Calculated properties

BiTaO5 (C2/c) by vdW-DF -> average volume per atom 18 A^3/atom
Heusler NbRu2Ga (Fm-3m) by TM -> average volume per atom 15 A^3/atom
TaMo7 (P4/mmm) by SOGGA11 -> average volume per atom 16 A^3/atom
Ta4Ba5O15 (P-3m1), -1.6% uniaxial strain parallel to [1-100] by PET-OMat-S (machine-learned potential) -> average volume per atom 15 A^3/atom [experimental value: unstrained Ta4Ba5O15 (P-3m1): volume 14.23 Å³/atom (diffraction)]
Au2CuPSe4 (I-4) by MACE-MPA-0 (machine-learned potential) -> average volume per atom 24 A^3/atom
MoRuV6 (P4/mmm) by r2SCAN -> average volume per atom 13 A^3/atom
SnAl4 (I4/m) by r2SCAN -> average volume per atom 18 A^3/atom
wurtzite AlN (P63mc), -3.6% biaxial strain in the (10-10) plane by r2SCAN -> average volume per atom 10 A^3/atom [experimental value: unstrained AlN (P63mc): volume 10.43 Å³/atom (diffraction)]
CaS3 (Aea2) by PET-OMat-S+D3(BJ) (machine-learned potential) -> average volume per atom 21 A^3/atom
ordered Ta0.5Nb0.5W (Fm-3m) by rSCAN -> average volume per atom 17 A^3/atom
ordered Cs0.75Na0.25Au (Pm-3m) by HSE06 -> average volume per atom 47 A^3/atom
Zn2SrP4 (I4/mmm) by PET-MAD-S 1.6 (machine-learned potential) -> average volume per atom 21 A^3/atom
ordered Cs2Te0.5Se0.5 (P4/mmm) by HSE06 -> average volume per atom 55 A^3/atom
AgF (P63/mmc) by LAK -> average volume per atom 15 A^3/atom [experimental value: AgF (Fm-3m): volume 14.89 Å³/atom (diffraction)]
InAgSiSe4 (I-4) by WC -> average volume per atom 25 A^3/atom
Rb3CsSb2F10 (Amm2) by PBEsol -> average volume per atom 20 A^3/atom
rock-salt ScN (Fm-3m), +3% biaxial strain in the (110) plane by PBEsol -> average volume per atom 12 A^3/atom [experimental value: unstrained ScN (Fm-3m): volume 11.46 Å³/atom (diffraction)]
Cu2SrSiSe4 (I-42m) by PBEsol -> average volume per atom 22 A^3/atom
Pd5NiHf3Mg3 (Cmm2) by PBEsol -> average volume per atom 17 A^3/atom
Sc2O2S (P-3m1) by WC -> average volume per atom 13 A^3/atom [experimental value: Sc2O2S (P63/mmc): volume 13.43 Å³/atom (diffraction)]
H5NBr2 (Imm2), at 4 GPa by HSE06+D3 -> average volume per atom 13 A^3/atom
In2CdZnLi2Se6 (P1) by sX-LDA -> average volume per atom 25 A^3/atom
BaAg2SnS4 (I222) by OFR2 -> average volume per atom 24 A^3/atom [experimental value: volume 24.78 Å³/atom (diffraction)]
SnZnCu4 (F-43m) by PBEsol -> average volume per atom 14 A^3/atom